First-principles data

formula & space group & system & theory & remark & result & observed \\
\hline
AgYTe$_{2}$ & No. 164 & - & HSE06 & - & theoretical direct gap E$_{g}$,dir 1.896 eV & - \\
W$_{2}$InScO$_{8}$ & No. 164 & - & HSE06 & - & theoretical direct gap E$_{g}$,dir 4.467 eV & - \\
AlNaP$_{2}$Se$_{3}$S$_{3}$ & No. 1 & - & M08-SO & - & theoretical direct gap E$_{g}$,dir 5.673 eV & - \\
magnesium selenide & No. 136 & - & M06 & - & theoretical direct gap E$_{g}$,dir 4.386 eV & MgSe (zincblende, F-43m): band gap 4.0 eV \\
GaTeH & No. 2 & - & TASK & - & theoretical direct gap E$_{g}$,dir 2.026 eV & - \\
SrLi$_{2}$O$_{2}$ & No. 164 & - & mBEEF & - & theoretical direct gap E$_{g}$,dir 5.347 eV & - \\
delafossite silver aluminum oxide & No. 166 & (10-10)-plane biaxial strain: -1.5% & evGW0@PBEsol & - & theoretical direct gap E$_{g}$,dir 3.628 eV & - \\
Bi$_{3}$SbSe$_{3}$Te$_{3}$ & No. 160 & - & vdW-DF-cx & - & theoretical direct gap E$_{g}$,dir 0.372 eV & - \\
MgCaSbI & No. 166 & - & DD-RSH-CAM & - & theoretical direct gap E$_{g}$,dir 3.340 eV & - \\
Na$_{2}$RbSbO$_{4}$ & No. 121 & (001)-plane biaxial strain: +1% & HSE06 & - & theoretical direct gap E$_{g}$,dir 4.446 eV & - \\
Be2SSe & P-4m2 & at 3 GPa & HSE06 & - & theoretical direct gap E$_{g}$,dir 3.552 eV & - \\
PtSnTiS$_{6}$ & No. 156 & under +5.4% shear between [1-100] and [11-20] & LDA & doubtful: the gap is so narrow that the bands may be crossed or inverted & theoretical direct gap E$_{g}$,dir 0.343 eV & - \\
InGa3P4 & Pm & at 1.5 GPa & PBE0 & - & theoretical direct gap E$_{g}$,dir 2.572 eV & - \\
GaInPAs & No. 25 & - & WC & - & theoretical direct gap E$_{g}$,dir 0.212 eV & - \\
InSc$_{2}$N$_{3}$ & No. 71 & +3% strain applied along the [100] axis & AM05 & - & theoretical direct gap E$_{g}$,dir 1.526 eV & - \\
CdTlNaS$_{2}$ & No. 12 & - & GW (G₀W₀@HSE06) & - & theoretical direct gap E$_{g}$,dir 2.311 eV & - \\
CdHgSSe & No. 25 & - & r²SCAN+rVV10 & - & theoretical direct gap E$_{g}$,dir 0.293 eV & - \\
cadmium titanium oxide & No. 161 & in the unit cell of MgTiO$_{3}$ & SG4 & - & theoretical direct gap E$_{g}$,dir 2.447 eV & unstrained CdTiO3 (Pnma): band gap 2.8 eV (powder, diffuse reflectance) \\
MgRb$_{4}$P$_{2}$ & No. 166 & - & HSE06 & - & theoretical direct gap E$_{g}$,dir 1.160 eV & - \\
AlGaSeS & No. 156 & (0001)-plane biaxial strain: -3% & LDA & - & theoretical direct gap E$_{g}$,dir 2.291 eV & - \\
Ga$_{4}$InP$_{3}$Sb$_{2}$ & No. 160 & - & HISS & - & theoretical direct gap E$_{g}$,dir 0.456 eV; hole conductivity effective mass (directional harmonic mean) 0.183 m_0 & - \\
4H-SnS2 & P63mc & +2.25% shear strain between [1-100] and [11-20] & LDA & - & theoretical direct gap E$_{g}$,dir 1.444 eV & unstrained SnS2 (P-3m1): smallest direct gap 2.88 eV (optical measurement) \\
Al$_{4}$PAs$_{3}$ & No. 160 & - & GW (G₀W₀@r²SCAN) & - & theoretical direct gap E$_{g}$,dir 3.040 eV & - \\
1T-HfS2 & P-3m1 & - & evGW0@PBEsol & - & theoretical direct gap E$_{g}$,dir 3.140 eV & - \\
Al$_{3}$In$_{2}$As$_{5}$ & No. 119 & - & LDA & - & theoretical direct gap E$_{g}$,dir 0.909 eV & - \\
Al$_{4}$PAs$_{2}$Sb & No. 160 & +3% strain applied along the [0001] axis & PBEsol & - & theoretical direct gap E$_{g}$,dir 0.460 eV & - \\
boron nitride & No. 42 & - & evGW0@r²SCAN & - & theoretical direct gap E$_{g}$,dir 6.691 eV & BN (hexagonal (h-BN), P63/mmc): smallest direct gap 6.4 eV (film, 300 K, photocurrent spectroscopy) \\
monoclinic NO2 & P21/c & - & HSE06+D3 & - & theoretical direct gap E$_{g}$,dir 4.477 eV & - \\
Ga$_{2}$BP$_{3}$ & No. 119 & in the unit cell of Al$_{2}$BP$_{3}$ & WC & - & theoretical direct gap E$_{g}$,dir 0.700 eV & - \\
Cd3ZnSTe3 & P3m1 & - & r2SCAN & - & theoretical direct gap E$_{g}$,dir 0.744 eV & - \\
zinc(II) oxide & No. 160 & +4.5% strain applied along the [0001] axis & TASK & - & theoretical direct gap E$_{g}$,dir 1.946 eV & unstrained ZnO (P63mc): band gap 3.44 eV (0 K) \\
LuSbI$_{6}$ & No. 5 & - & TM & - & theoretical direct gap E$_{g}$,dir 2.622 eV & - \\